First-principles data

HfSSe (P3m1), sheet, 3 layers / LDA (remark: doubtful) / electron affinity 5.4 eV
Al2NP(11-20) slab (R3m), 5.2 Å thick / PBEsol / electron affinity 4.4 eV
orthorhombic SnSe (Pnma), 2D form, N = 4 layers / optB88-vdW / electron affinity 3.9 eV [observed: SnSe (orthorhombic (GeS-type, Pnma)): electron affinity = 4.03 eV ((100) face, photoemission plus optical absorption)]
In3GaTe2Se2 (Cm), sheet, 1 layer / HSE06 (remark: doubtful) / electron affinity 4.1 eV